| compound | symmetry | method | volume [Å³/atom] | measured |
|---|---|---|---|---|
| monoclinic CuNiTe2O8 | P21/c, No. 14 | HSE06 | 11.0 | - |
| SrF2 | P4/nmm | PBE0 | 15.3 | SrF2 (Fm-3m): volume = 15.54 Å³/atom (diffraction) |
| tetragonal BaCrRuH7 | P42/mmc, No. 131 | r²SCAN | 11.2 | - |
| RbK4Cl5 | I4/m | r2SCAN+rVV10 | 35.0 | - |
| orthorhombic Ag5VS4Br2 | Amm2, No. 38 | r²SCAN | 22.6 | - |
| monoclinic SrLa2Ni3Sn3 | C2/m, No. 12 | r²SCAN | 23.9 | - |
| trigonal TlSb2O6 | P-31m, No. 162 | r²SCAN | 14.8 | - |
| tetragonal UPd2Sn | I4/mmm, No. 139 | r²SCAN | 20.1 | - |
| orthorhombic ZnIn2S4 (ZIS) | Cmmm, No. 65 | PBE | 21.7 | ZnIn2S4 (R3m): volume = 22.65 Å³/atom (diffraction) |
| trigonal Mg2ZrC2 | P-3m1, No. 164 | r²SCAN | 13.2 | - |
| LiCo2CrO4 | P2/c | r2SCAN+U | 9.2 | - |
| trigonal Eu3(PO4)2 (europium(II) phosphate) | P-3m1, No. 164 | r2SCAN+rVV10 | 13.3 | - |